Calculated properties

## TiMoSe4 (No. 35)
HSE results
electronic density of states near the Fermi level (within about 0.2 eV): 0.279 states/eV per atom

## LaLuK2F8 (No. 123)
SevenNet-0 (machine-learned potential) results
formation energy from the elements: -3.68 eV/atom

## FePtNi14 (No. 38), (100) in-plane biaxial strain of -2.25%
EAM (force field) results
energy relative to the unstrained structure: 14.85 meV per atom
avg. in-plane stress (+ = tension): -10.04 GPa

## tetragonal CaTiO3
LDA results
remark: doubtful
CBM effective mass: 0.75 m_0

## Fr5BrClI3 (No. 2), ordering with P1 symmetry, 42% of pairs unlike
r²SCAN results
CBM effective mass: 0.34 m_0

## PbZn7O8 (No. 156)
r²SCAN results
unit-cell edge length a: 6.619 Å
lattice parameter c: 5.384 Å
ρ_calc: 6.444 g/cm³
mean nearest-neighbour distance: 1.996 Å

## Ga4NPAs2 (No. 121)
r²SCAN results
total energy with respect to the P-4m2-ordered phase: -5.848 meV per atom

## CsAlS2 (No. 166)
AK13 results
hole effective mass (harmonic mean over directions): 0.980 m_0

## pseudobrookite-type MgTi2O5, (010) in-plane biaxial strain of -1.6%
GFN1-xTB (tight binding) results
hole effective mass (harmonic mean over directions): 0.758 m_0
energy relative to the unstrained structure: 3.733 meV per atom
avg. in-plane stress (+ = tension): -3.816 GPa

## GdAgS2 (R-3m)
MACE-MPA-0 (machine-learned potential) results
compression modulus: 61 GPa

## Sn5S2SeTe2 (R-3m)
PET-MAD-S 1.6 (machine-learned potential) results
VRH shear modulus G: 23.47 GPa
aggregate Young's modulus Y (VRH): 60.02 GPa
single-crystal elastic constant C11: 75.42 GPa
single-crystal elastic constant C12: 26.97 GPa
single-crystal elastic constant C13: 35.05 GPa
single-crystal elastic constant C33: 62.47 GPa

## orthorhombic GeSe, -0.75% [010] uniaxial strain
r²SCAN+rVV10 results
unit-cell edge length a: 11.01 Å
lattice parameter b: 3.775 Å
lattice parameter c: 4.569 Å
ρ_calc: 5.303 g/cm³
mean nearest-neighbour distance: 2.556 Å
shortest Se–neighbor distance in the first coordination shell: 2.556 Å
experimental value: GeSe (orthorhombic alpha-GeSe, Pnma): a = 10.833, b = 3.836, c = 4.395 Å (single crystal, 250.7 K, Pnma setting, single-crystal XRD, on the paper's own axes); unstrained GeSe (Pnma): density = 5.6 g/cm³

## Lu5Ru4In (No. 123), lattice fixed to that of Sc5Ru4In
HSEsol+SOC results
computed E_gap: 0.00 eV

## Fe3Ir2Ni5 (No. 156), +3% [0001] uniaxial strain
GGA-PBEsol results
remark: doubtful
net magnetic moment μ: 1.04 Bohr magnetons per atom

## Ge2AlTaO6 (No. 148), ordering with R-3 symmetry, 100% of pairs unlike
HSE results
remark: doubtful: it includes the strain energy of another functional's geometry
total energy with respect to the R3-ordered phase: 0.478 meV per atom

## hcp Cu (P63/mmc), +1.5% biaxial strain in the (0001) plane
r²SCAN results
volume per atom: 11.7 Å³/atom
experimental value: unstrained Cu (Fm-3m): volume = 11.50 Å³/atom (diffraction)